{"formula": "MgLa2SnO6", "sg": "R-3", "xc": "hybrid DFT (HSE06)", "calculated bandgap energy [eV]": 6.04}
{"formula": "CdHg3S4", "sg": "P-43m", "case": "in the MgHg3S4 lattice", "xc": "rev-vdW-DF2", "calculated bandgap energy [eV]": 0.00}
{"formula": "LaCuAuGe2", "sg": "I-4m2", "xc": "hybrid DFT (HSE06)", "calculated bandgap energy [eV]": 0.00}
{"formula": "MgSnCu4", "sg": "F-43m", "xc": "HISS", "calculated bandgap energy [eV]": 0.00}
{"formula": "InRh2Si", "sg": "P4/mmm", "xc": "hybrid DFT (HSE06)", "calculated bandgap energy [eV]": 0.00}
{"formula": "Cd2SSe", "sg": "I41/amd", "case": "+1.5% biaxial strain in (001), no Poisson relaxation", "xc": "HISS", "calculated bandgap energy [eV]": 0.98}
{"formula": "Hf2Co", "sg": "P-3m1", "xc": "DFT-LDA", "calculated bandgap energy [eV]": 0.00, "measured": "Hf2Co (E9_3, Fd-3m): band gap = 0 eV (a metal, no gap)"}
{"formula": "CuAu-ordered copper indium disulfide", "case": "+2% biaxial strain parallel to (100)", "xc": "BEEF-vdW", "calculated bandgap energy [eV]": 0.00, "measured": "unstrained CuInS2 (chalcopyrite, I-42d): band gap = 1.5 eV"}
{"formula": "AgZnVO4", "sg": "I-4", "case": "-0.8% biaxial strain in the (100) plane", "xc": "HISS", "calculated bandgap energy [eV]": 4.76}
{"formula": "chalcopyrite beryllium silicon nitride", "case": "at a pressure of 5 GPa", "xc": "DSH", "calculated bandgap energy [eV]": 5.72}
{"formula": "Ag2HfCl6", "sg": "P-31m", "xc": "HSE06+D3", "calculated bandgap energy [eV]": 4.05}
{"formula": "GaSiCN", "sg": "P3m1", "xc": "M06-HF", "calculated bandgap energy [eV]": 9.29}
{"formula": "Si4As7N", "sg": "R3", "xc": "HSEsol", "calculated bandgap energy [eV]": 0.00}
{"formula": "TaNiSi", "sg": "F-43m", "case": "-1% biaxial strain parallel to (001)", "xc": "TM", "calculated bandgap energy [eV]": 0.00}
{"formula": "BaRh2GeAs", "sg": "Fmm2", "xc": "DFT (r2SCAN)", "calculated bandgap energy [eV]": 0.00}
{"formula": "Cs2HfCl4Br2", "sg": "I4/mmm", "xc": "hybrid DFT (HSE06)", "calculated bandgap energy [eV]": 4.90}
{"formula": "CsYS2", "sg": "R3m", "xc": "DD-RSH-CAM", "calculated bandgap energy [eV]": 3.86}
{"formula": "WAs2", "sg": "C2/m", "case": "+1.2% biaxial strain in the (010) plane", "xc": "hybrid DFT (HSE06)", "calculated bandgap energy [eV]": 0.00}
{"formula": "La2Rh3Ge", "sg": "R-3m", "case": "-4.5% biaxial strain in (0001), no Poisson relaxation", "xc": "hybrid DFT (HSE06)", "calculated bandgap energy [eV]": 0.00}
{"formula": "LiRhAl2", "sg": "Fm-3m", "xc": "DFT (PBEsol)", "calculated bandgap energy [eV]": 0.00}
{"formula": "B5P3Sb2", "sg": "R3m", "case": "+3% biaxial strain in (0001), no Poisson relaxation", "xc": "HSEsol", "calculated bandgap energy [eV]": 0.91}
{"formula": "PtPb2", "sg": "Fm-3m", "case": "in the PtIn2 lattice", "xc": "SOGGA", "calculated bandgap energy [eV]": 0.00}
{"formula": "Pd2Cl5F3", "sg": "Cm", "case": "-2.4% biaxial strain parallel to (001)", "xc": "hybrid DFT (HSE06)", "calculated bandgap energy [eV]": 1.25}
{"formula": "B20-type manganese monogermanide", "xc": "WC", "calculated bandgap energy [eV]": 0.00, "measured": "band gap = 0 eV (a metal, no gap)"}